Simulation summary

compound & space group & case & functional & remark & result & observed \\
\hline
cubic perovskite SrSiO$_3$ & - & uniaxial strain ∥ [110]: -1.6% & AM05 & - & computed band gap 2.92 eV & - \\
AlCdPSe & R3m, rhombohedral & - & PET-MAD-S 1.6 (machine-learned potential) & - & K$_0$ 65 GPa & - \\
CrB-type AlZr & - & - & WC & doubtful & mean carrier speed at the Fermi energy 3.842 10⁵ m/s & - \\
BiNO$_2$F$_6$ & Cmmm, orthorhombic & - & rVV10 & - & volume 14.2 Å³/atom & - \\
AuPt$_2$ & I4/mmm, tetragonal & lattice fixed to that of Pt$_2$Pd & r2SCAN & - & electronic DOS in a window of about ±0.2 eV centered on the Fermi energy 1.115 states/eV per atom; mean carrier speed at the Fermi energy 4.062 10⁵ m/s; polarization-averaged intraband plasma energy 6.847 eV; ab-plane unscreened plasma frequency 7.078 eV; c-axis Drude plasma frequency 6.359 eV; ρ × λ (directional average) 6.131 10⁻¹⁶ Ω m² & - \\
Ag3Zn5 & Cmmm & - & PBEsol & - & electronic DOS in a window of about ±0.2 eV centered on the Fermi energy 0.250 states/eV per atom & - \\
SnMgTe$_2$ & R$\bar{3}$m, rhombohedral & - & r2SCAN & - & volume 29.5 Å³/atom & - \\
BiMoBaO$_6$ & P312, trigonal & - & HSE06 & - & computed band gap 0.00 eV & - \\
Ga$_3$CuAs$_2$Te$_2$ & P$\bar{4}$m2, tetragonal & (110) plane strained biaxially by +0.5% & evGW0@r2SCAN & - & computed band gap 0.69 eV & - \\
Al$_4$Ge & I4/m, tetragonal & - & r2SCAN & - & lowest q = 0 optical phonon frequency ν$_{opt}$ (minus sign if imaginary) 122.4 cm^-1 & - \\
Zn$_8$Se$_3$Te$_5$ & P3m1, trigonal & - & PBEsol & - & K$_0$ 54 GPa & - \\
ZnRhIrTa & I$\bar{4}$m2, tetragonal & uniaxial strain ∥ [001]: -0.75% & r2SCAN & - & lowest q = 0 optical phonon frequency ν$_{opt}$ (minus sign if imaginary) 135.8 cm^-1 & - \\
Hf5CN4 & I4/m & at 6 GPa & optB88-vdW & - & electronic DOS in a window of about ±0.2 eV centered on the Fermi energy 0.264 states/eV per atom & - \\
NbTaZr$_2$Ge$_2$ & Immm, orthorhombic & (001) plane strained biaxially by +3% & HISS & - & electronic DOS in a window of about ±0.2 eV centered on the Fermi energy 0.349 states/eV per atom; strain-induced change in total energy 33.62 meV/atom; mean biaxial stress (tension positive) 9.197 GPa & - \\
Ga$_3$InP$_2$Sb$_2$ & P3m1, trigonal & (0001) plane strained biaxially by +1.5% & r2SCAN & - & lattice parameter a 4.231 Å; unit-cell parameter c 13.67 Å; mass density 4.932 g/cm^3; average distance from each atom to its closest neighbor 2.530 Å; shortest In–neighbor distance in the first coordination shell 2.576 Å; longest In–neighbour distance in the first coordination sphere 2.584 Å & - \\
CsVOBrCl3 & P1 & - & r2SCAN & doubtful & hole effective mass (harmonic mean over directions) 3.021 m0 & - \\
NaKSbH & P3m1, trigonal & - & r2SCAN & - & mass density 2.623 g/cm^3; average distance from each atom to its closest neighbor 2.444 Å; lattice parameter a 5.401 Å; unit-cell parameter c 4.633 Å; mean distance between the Sb site and its first-shell neighbors 1.743 Å & - \\
Al$_2$W$_2$Nb$_3$Ti & I4mm, tetragonal & - & PBEsol & - & computed band gap 0.00 eV & - \\
ReMoS$_3$Se & P3m1, trigonal & - & rVV10 & - & electronic DOS in a window of about ±0.2 eV centered on the Fermi energy 0.487 states/eV per atom; polycrystalline shear modulus in the Voigt-Reuss-Hill approximation 30.43 GPa; Young's modulus (Voigt–Reuss–Hill average) 76.38 GPa; C$_{11}$ 155.5 GPa; C$_{12}$ 27.56 GPa; C$_{13}$ 24.70 GPa & - \\
SnCaSe$_2$ & R$\bar{3}$m, rhombohedral & - & LDA & - & conduction-band effective mass 0.19 m0 & - \\
RuIr7 & Fm-3m & - & BEEF-vdW & - & electronic DOS in a window of about ±0.2 eV centered on the Fermi energy 0.952 states/eV per atom; polycrystalline shear modulus in the Voigt-Reuss-Hill approximation 215.6 GPa; Young's modulus (Voigt–Reuss–Hill average) 529.9 GPa; C$_{11}$ 554.3 GPa; C$_{12}$ 211.4 GPa; C$_{44}$ 251.4 GPa & - \\
monoclinic Mo$_2$ZrO$_8$ & C2/c, monoclinic & uniaxial strain ∥ [100]: +2% & PET-MAD-S 1.6 (machine-learned potential) & - & volume 13.0 Å³/atom & unstrained Mo2ZrO8 (C2/c): volume 13.00 Å³/atom (diffraction) \\
LaLiTe$_2$ & P3m1, trigonal & - & HSE06 & - & conduction-band effective mass 0.72 m0 & - \\
La$_3$N$_2$ & R$\bar{3}$m, rhombohedral & - & HSE06+D3(BJ) & without LO-TO splitting & maximum zone-center phonon frequency (no LO-TO splitting) 374 cm^-1 & - \\